Simulation summary

| compound | symmetry | case | experiment | functional | result |
|---|---|---|---|---|---|
| cubic perovskite potassium niobate | - | - | - | HSE | theoretical E_gap 2.67 eV |
| Ga2O3 | Pbcn | +2.4% biaxial strain in the (001) plane | unstrained Ga2O3 (β, C2/m): smallest direct gap = 4.9 eV (ARPES) | GGA-PBEsol | theoretical smallest direct gap 2.060 eV |
| rock-salt LiBr | Fm-3m | - | longitudinal speed of sound = 3.62 km/s (at 298 K), transverse speed of sound = 2.07 km/s (at 298 K), Debye temperature = 246.8 K (NaCl structure, from elastic constants) | PET-OMAD-S+D3(BJ) (machine-learned potential) | longitudinal sound velocity vl (polycrystalline) 3.957 km s⁻¹; polycrystalline transverse sound velocity 2.407 km s⁻¹; Debye characteristic temperature from elastic data 298.4 K |
| lithium oxide | Fm-3m | - | volume = 8.18 Å³/atom (diffraction) | PBE+D3 | mean atomic volume 8.1 Å³/atom |